Computed values

r2SCAN predicts that tetragonal Mo2RhCu (P4mm, no. 99) has a volume of 14.3 Å³/atom.

MACE-MPA-0+D3(BJ) (machine-learned potential) predicts that GaBP2 (P3m1) (+2% biaxial strain in the (0001) plane) has a volume of 15.6 Å³/atom.

PBEsol predicts that L12 Ag3Au (Pm-3m) has a volume of 16.7 Å³/atom.

r2SCAN predicts that tetragonal MgZnO2 (P4/mmm, no. 123) (+2.4% (110) biaxial strain) has a volume of 9.8 Å³/atom.

Measurements on unstrained BAs (F-43m) find a volume of 13.63 Å³/atom (diffraction). GFN1-xTB (tight binding) gives cubic BAs (F-43m) (+2.4% biaxial strain in the (111) plane) a volume of 13.6 Å³/atom.

PBE gives trigonal WMoCSi (P3m1, no. 156) a volume of 12.7 Å³/atom.

r2SCAN+rVV10 predicts that tetragonal TaTiRu2 (P4/mmm, no. 123) has a volume of 15.0 Å³/atom.

In the lab, unstrained CuRhO2 (R-3m) shows a volume of 11.71 Å³/atom (diffraction). r2SCAN predicts that delafossite CuRhO2 (-0.8% (0001) biaxial strain) has a volume of 11.6 Å³/atom.

In experiments on BaSe (Fm-3m), the volume is 35.94 Å³/atom (diffraction). PBEsol predicts that rock-salt barium monoselenide has a volume of 35.3 Å³/atom.

Experiment gives SrI2 (Pbca) a volume of 41.45 Å³/atom (diffraction). PET-OMat-S (machine-learned potential) predicts that cubic strontium diiodide (Fm-3m, no. 225) has a volume of 43.9 Å³/atom.

Experiment gives ZnSe (F-43m) a volume of 22.55 Å³/atom (diffraction). MACE-MPA-0 (machine-learned potential) gives ZnSe (P63/mmc) a volume of 19.4 Å³/atom.

PET-OMat-S (machine-learned potential) gives GaAl3P2As2 (P-4m2) a volume of 22.2 Å³/atom.

PET-OMAD-S (machine-learned potential) predicts that cubic LiRhIn2 (Fm-3m, no. 225) has a volume of 16.6 Å³/atom.

GFN1-xTB (tight binding) predicts that tetragonal Si2GeC (P-4m2, no. 115) has a volume of 16.3 Å³/atom.

r2SCAN gives tetragonal WGeSi (I4mm, no. 107) a volume of 14.2 Å³/atom.

r2SCAN gives Sr2CaN2 (I4/mmm) a volume of 22.4 Å³/atom.